| Crystal | Symmetry | Theory | Remark | Result | lab value |
|---|---|---|---|---|---|
| TmAgPb | P-62m, No. 189 | r2SCAN | - | average volume per atom 23.9 Å³ per atom | - |
| KCoO2 | R-3c | r2SCAN+U | - | average volume per atom 17.8 Å³ per atom | KCoO2 (P4/nmm): volume = 14.36 Å³/atom (diffraction) |
| ordered Ba<sub>0.5</sub>Sr<sub>0.5</sub>Cl<sub>2</sub> | P-6, No. 174 | r2SCAN+rVV10 | - | average volume per atom 26.8 Å³ per atom | - |
| Ba3In2As4 | C2/c | r2SCAN | - | density 5.32 g/cm^3; energy relative to competing phases -28 meV atom⁻¹; cohesive energy per atom 3.57 eV/atom | - |
| CsBi2CuS4 | Cmc21 | PBE | - | density 5.59 g/cm^3; energy relative to competing phases 23 meV atom⁻¹; cohesive energy per atom 3.25 eV/atom | - |
| ferrous oxide | C2/c, No. 15 | r2SCAN+U | - | site magnetic moment (max.) 3.37 μ_B; saturation magnetization 0.00 T; energy of the lowest non-ferromagnetic order relative to the ferromagnetic state -61 meV per magnetic atom | FeO (Fm-3m): ordered moment = 4.03 μB (for Fe, for the composition Fe₀.₉₉O, at 8 K, by neutron diffraction, on a powder) |
| PbP<sub>2</sub>O<sub>6</sub> | P-1, No. 2 | r2SCAN+rVV10 | - | average volume per atom 13.9 Å³ per atom | PbP2O6 (P21/c): volume = 13.91 Å³/atom (diffraction) |
| BaThO3 | Imma | HSE06 | - | computed band-gap energy 5.12 eV | - |
| Zr<sub>2</sub>BCl<sub>2</sub> | P-3m1, No. 164 | r2SCAN+rVV10 | - | average volume per atom 19.2 Å³ per atom | - |
| RhPdCd<sub>2</sub>H<sub>2</sub> | P4/mmm, No. 123 | r2SCAN | - | net magnetization 0.00 Bohr magnetons per atom | - |
| Tl<sub>4</sub>Ni<sub>3</sub>Cl<sub>10</sub> | I4/mmm, No. 139 | r2SCAN+U+rVV10 | - | site magnetic moment (max.) 1.64 μ_B; saturation magnetization 0.00 T; energy of the lowest non-ferromagnetic order relative to the ferromagnetic state -124 meV per magnetic atom | - |
| Ag<sub>5</sub>Fe<sub>3</sub>Al<sub>2</sub>O<sub>10</sub> | Pm, No. 6 | r2SCAN | - | density 5.78 g/cm^3; energy relative to competing phases 86 meV atom⁻¹; cohesive energy per atom 4.65 eV/atom | - |
| LiBCO<sub>4</sub> | I-4, No. 82 | r2SCAN | - | average volume per atom 7.5 Å³ per atom | - |
| NaBiF6 | R-3 | r2SCAN+rVV10 | - | K<sub>0</sub> 19 GPa | - |
| cesium thallium trichloride | Fm-3m, No. 225 | rev-vdW-DF2 | - | ΔE<sub>f</sub> -1.47 eV/atom | - |
| RbCd2Zn2Sb3 | P4mm | r2SCAN+rVV10 | - | K<sub>0</sub> 29 GPa | - |
| NaNbS<sub>2</sub> | P6<sub>3</sub>/mmc, No. 194 | HSEsol | - | ΔE<sub>f</sub> -1.44 eV/atom | - |
| EuLu<sub>2</sub>ZnAl<sub>2</sub> | I4/mmm, No. 139 | PBE | - | ΔE<sub>f</sub> -0.34 eV/atom | - |
| GdPdGa | Pnma, No. 62 | PBE | - | average volume per atom 20.3 Å³ per atom | - |
| Na2OsF6 | P-31m | r2SCAN+rVV10 | - | average volume per atom 13.0 Å³ per atom | - |
| LaRu<sub>2</sub>Ge<sub>2</sub> | I4/mmm, No. 139 | r2SCAN | - | density 8.54 g/cm^3; energy relative to competing phases -133 meV atom⁻¹; DOS at the Fermi level 0.38 per eV per atom | - |
| Na3Li2Co3N3 | P-62m | r2SCAN | - | K<sub>0</sub> 63 GPa | - |
| praseodymium oxyselenide | P-3m1, No. 164 | HSE06 | 4f levels left out | computed band-gap energy 3.13 eV | - |
| Np<sub>2</sub>Pd<sub>2</sub>In | P4/mbm, No. 127 | r2SCAN | - | site magnetic moment (max.) 3.67 μ_B; saturation magnetization 0.00 T; modulus of the electron spin polarization P(E<sub>F</sub>) 0.0 %; energy of the lowest non-ferromagnetic order relative to the ferromagnetic state -26 meV per magnetic atom | - |